DFT results

At the GGA-PBEsol level, Ti₃GeC₂ in P6₃/mmc shows a mean atomic volume of 12.0 A^3/atom. According to r2SCAN meta-GGA, Hf₃AuC₂ in P6₃/mmc has a mean atomic volume of 15.1 A^3/atom. At the r2SCANh level, AlVW2O8 in P2/c shows a mean atomic volume of 10.2 A^3/atom. According to r2SCAN+U, K₈Na₄Sc₂Sb(AsF₆)F₁₈ in P4/mmm (no spin) has a mean atomic volume of 15.6 A^3/atom. According to r2SCAN meta-GGA, Pd₁₃Al₂ in P-1 has a mean atomic volume of 14.7 A^3/atom. According to r2SCAN+rVV10, CsNaTe in P4/nmm has a mean atomic volume of 39.5 A^3/atom. According to r2SCAN meta-GGA, Sr3Ga3Ge2SbO14 in P321 has a mean atomic volume of 13.6 A^3/atom. At the r2SCAN+rVV10 level, pyrochlore cadmium pyrotantalate shows a mean atomic volume of 12.6 A^3/atom. When Cd2Ta2O7 (Fd-3m) is measured, the volume is 12.71 Å³/atom (diffraction). According to r2SCAN+rVV10, YBiTe3 in R3m has a mean atomic volume of 34.6 A^3/atom. At the r2SCAN+rVV10 level, Tb4SnSe3 in I4/mmm shows a mean atomic volume of 25.4 A^3/atom. According to r2SCANh, Cu₁₆Zn₈HfSi₇S₃₂ in Cm has a mean atomic volume of 18.2 A^3/atom. At the r2SCAN meta-GGA level, Fe₅Si₂B in I4/mcm shows a mean atomic volume of 10.5 A^3/atom.